Calculations on the La-Au-Pb compound LaAu2Pb2 in I4/mmm with r²SCAN (remark: without LO-TO splitting) yield a highest Γ-point phonon frequency of 140 cm-1. Calculations on strontium bismuth oxide (SrBi2O4) in C2/m with r²SCAN (remark: doubtful: it includes the strain energy of another functional's geometry) yield a formation energy from the elements of -1.88 eV per atom. Calculations on NiAs-type IrSn in P63/mmc (at 3 GPa) with PET-OMat-S (machine-learned potential) (remark: without LO-TO splitting) yield a highest Γ-point phonon frequency of 177 cm-1. Calculations on In4AsSb3 in R3m with PBEsol yield a formation energy from the elements of -0.09 eV per atom. Calculations on calcium thallium bromide (CaTl2Br4) in C2/m with PBEsol yield an average distance from the Br site to its first coordination shell of 3.092 Å. Calculations on InGeCrF6 in P3 with DD-r2SCANH yield a largest local magnetic moment (spin contribution) of 2.903 μB. With LDA, we obtain for lithium gold arsenide (Li2AuAs) in P6_3/mmc a formation energy from the elements of -0.59 eV per atom. Calculations on Ag2P2O7 in C2/m with PBEsol yield a density of states N(E) averaged over approximately EF ± 0.4 eV of 0.304 states/eV per atom, a G_VRH of 30.03 GPa, a Hill-averaged Young's modulus of 79.34 GPa, a Hill-averaged Poisson ratio of 0.321, a longitudinal sound velocity vl (polycrystalline) of 4.963 km/s and a transverse sound velocity vt of the polycrystalline aggregate of 2.547 km/s. With HISS, we obtain for Sc2YAl2N5 in R3m a calculated min. direct gap of 2.784 eV. With r2SCAN+SOC, we obtain for the Mo-Ag-Cu compound MoAgCu2 in Pmm2 a cell volume per atom of 14.1 Å3/atom. Calculations on ordered BaS0.25Se0.75 in Cmmm (-1.2% equibiaxial strain in (100)) with PBEsol yield a lowest zone-center optical phonon frequency (negative if imaginary) of 51.49 cm-1, a one-third of the trace of the high-frequency dielectric tensor of 5.428 and a mean long-wavelength refractive index of 2.330. Calculations on ordered InZr0.5Ti0.5 in P4mm with r²SCAN yield a density ρ of 7.064 g cm⁻³, a mean nearest-neighbor separation of 3.030 Å, a unit-cell parameter a of 3.090 Å, a unit-cell edge length c of 9.078 Å and a mean In-site bond distance (CN = 12) of 3.189 Å. With PBEsol, we obtain for ordered In0.5Al0.5As0.25Sb0.75 in R3m a bulk modulus K of 50 GPa. With PET-MAD-S 1.6+D3(BJ) (machine-learned potential), we obtain for scandium yttrium aluminum oxide (Sc2YAlO6) in R-3 (remark: without LO-TO splitting) a highest Γ-point phonon frequency of 676 cm-1. Calculations on tantalum nickel silicide (TaNiSi) in F-43m (+1% equibiaxial strain in (001)) with r²SCAN yield a density of states N(E) averaged over approximately EF ± 0.2 eV of 0.701 states/eV per atom, an average electron speed at the Fermi level of 3.947 10⁵ m/s, a ħω_p (directional average) of 4.695 eV, an intraband plasma frequency ωp (E ∥ ab) of 4.673 eV, an intraband plasma frequency ωp (E ∥ c) of 4.738 eV and a ⟨ρλ⟩ (orientational average) of 9.528 10⁻¹⁶ Ω m². Calculations on NbMoSe3Te in P3m1 with PBEsol+SOC yield a density of states N(E) averaged over approximately EF ± 0.2 eV of 0.508 states/eV per atom. Calculations on the Ti-Ga compound Ti2Ga in P6_3/mmc with LDA yield a density of states N(E) averaged over approximately EF ± 0.2 eV of 1.111 states/eV per atom. With r2SCAN+rVV10, we obtain for the Mg-Hf-Zr-Ni compound Mg3Hf2ZrNi6 in Immm a formation energy from the elements of -0.31 eV per atom. With r²SCAN, we obtain for MgAg2ZrSe4 in I-42m a cell volume per atom of 27.4 Å3/atom. Calculations on B3 AlP (-1% equibiaxial strain in (110)) with r²SCAN yield a calculated min. direct gap of 3.981 eV. Experiment gives unstrained AlP (F-43m) a smallest direct gap of 3.6 eV (298 K, at zone centre). With r²SCAN, we obtain for scandium nickel aluminum silicide (Sc3NiAl3Si2) in P-62m a phonon-limited basal-plane resistivity at 300 K of 24.92 uOhm cm, a phonon-limited resistivity along the c axis at 300 K of 45.72 uOhm cm, an EPC constant λ of 0.309 and an electron MFP at 300 K of 7.738 nm. Calculations on rubidium lithium magnesium telluride (RbLiMgTe2) in I-4m2 with PET-OMAD-S (machine-learned potential) yield a cell volume per atom of 31.0 Å3/atom. With PET-OMAD-S (machine-learned potential), we obtain for Ca2NF in R-3m a bulk modulus K of 67 GPa. Calculations on β-GaN with PBEsol yield a G_VRH of 106.9 GPa, a Hill-averaged Young's modulus of 269.7 GPa, a second-order elastic constant C11 of 271.2 GPa, a second-order elastic constant C12 of 147.0 GPa and a second-order elastic constant C44 of 153.8 GPa. In the lab, it shows a C11 of 285 GPa (4.7 K, picosecond acoustics). In the lab, GaN (F-43m) shows a Young's modulus of 293 GPa (film, Berkovich nanoindentation), a C12 of 149 GPa (film, 515 nm, 295 K, surface Brillouin scattering) and a C44 of 157.7 GPa (film, 515 nm, 295 K, surface Brillouin scattering). In the lab, GaN (wurtzite, P63mc) shows a shear modulus of 121 GPa (single crystal, indentation).